lanthanum trialuminide (space group Pm-3m); r2SCAN; magnetic moment per atom 0.00 μB per atom
CsTiF4 (space group P4/mmm); PBEsol (remark: the magnetic order is undecided); maximum local magnetic moment 0.69 μB; volume magnetization μ_0M 0.11 T; Fermi-level spin polarization magnitude 100 %; energetic preference for ferromagnetism over the lowest-lying alternative ordering 0.0 meV per magnetic atom
NaHfI5 (space group C2/m); r2SCAN; volume 42.2 Å^3/atom
LiHoF4 (space group Cmmm); r2SCAN+rVV10; shear modulus G 49.7 GPa; tensile modulus 128 GPa
cobalt(IV) oxide (space group I4/m); r2SCAN; formation energy -1.09 eV per atom
Zr5Nb3Cd2Al4 (space group Pmm2); r2SCAN; volume 19.1 Å^3/atom
CoRh3C (space group Pm-3m); r2SCAN; maximum local magnetic moment 2.51 μB; volume magnetization μ_0M 0.00 T; Fermi-level spin polarization magnitude 0.0 %; energetic preference for ferromagnetism over the lowest-lying alternative ordering -73 meV per magnetic atom
Ni3CuAs2Se2 (space group P-3m1); r2SCAN; volume 15.1 Å^3/atom
H5P3O10 (space group P1); r2SCAN+rVV10; theoretical density 2.40 g/cm³; cohesive energy per atom 4.60 eV per atom
KCeSe4 (space group P4/nbm); r2SCAN; theoretical density 4.79 g/cm³; formation energy with respect to competing phases 24 meV per atom; cohesive energy per atom 3.86 eV per atom
caesium hexafluorozirconate (space group P-3m1); PBEsol; calculated electronic band gap 7.07 eV
plumbous bromide (space group R-3m); HSE06; calculated direct band gap 3.40 eV [lab value: PbBr2 (Pnma): band gap = 4.1 eV (8 K, two-photon excitation spectroscopy)]
Li2ZnSiSe4 (space group Pc); HSEsol; calculated direct band gap 3.75 eV; theoretical density 3.95 g/cm³; formation energy with respect to competing phases -14 meV per atom
BeAl2S4 (space group Pnma); r2SCANh; calculated electronic band gap 3.61 eV
CsBeVS4 (space group I-4); r2SCAN+rVV10; theoretical density 3.05 g/cm³; cohesive energy per atom 4.33 eV per atom
Fr2GeTe5 (space group I4/mcm), without spin polarization; r2SCAN+rVV10; calculated direct band gap 0.68 eV
CuSi2P3 (space group Imm2); PBE; formation energy -0.23 eV per atom
HgHfCl6 (space group R-3); DD-RSH-CAM with spin-orbit coupling; calculated electronic band gap 4.64 eV
GeAsF7 (space group R3m); r2SCAN+rVV10; formation energy -2.41 eV per atom
Al2V4O13 (space group C2/m); PBE; volume 22.2 Å^3/atom
Li2MnTeO6 (space group P-31c); r2SCAN+rVV10; magnetic moment per atom 0.00 μB per atom
ZnHfN2 (space group P3m1); DD-r2SCANH with spin-orbit coupling; energy by which the lowest direct gap exceeds the band gap with the DD-r2SCANH functional 0.42 eV
RbMnCrSe2 (space group I-4m2); r2SCAN; formation energy -1.00 eV per atom
CoAuSe2Br4 (space group Fdd2), gap: HSE06, wavelength: 589, thickness: 500; r2SCAN+rVV10 with independent particles and HSE06's gap, at long wavelengths; long-wavelength refractive index (IPA) 2.93; long-wavelength birefringence in the independent-particle approximation 0.215
SrRe2Si2 (space group I4/mmm); r2SCAN; volume 18.4 Å^3/atom
K3O(OH) (space group R3c), start: HSE06; derived from G0W0 from HSE06; G0W0 correction to the HSE06 band gap 1.31 eV
TlPaS3 (space group Pm-3m); r2SCAN+rVV10; theoretical density 6.22 g/cm³; formation energy with respect to competing phases 25 meV per atom; cohesive energy per atom 5.05 eV per atom
MnPdAu (space group Cmmm); r2SCAN; theoretical density 12.63 g/cm³; formation energy with respect to competing phases 16 meV per atom; cohesive energy per atom 3.98 eV per atom; DOS(E_F) 0.20 per eV per atom
titanium diphosphate (space group R-3); r2SCAN+rVV10; calculated direct band gap 3.64 eV
FeTiBr2F5 (space group Cmmm); r2SCAN+U; maximum local magnetic moment 3.84 μB; volume magnetization μ_0M 0.31 T; energetic preference for ferromagnetism over the lowest-lying alternative ordering 0.0 meV per magnetic atom
Li3CoCr2O6 (space group C2/m); r2SCAN+U; theoretical density 4.56 g/cm³; formation energy with respect to competing phases 6 meV per atom
MgTiNbSn (space group Pmmm); r2SCAN; theoretical density 6.19 g/cm³; cohesive energy per atom 4.13 eV per atom; DOS(E_F) 0.76 per eV per atom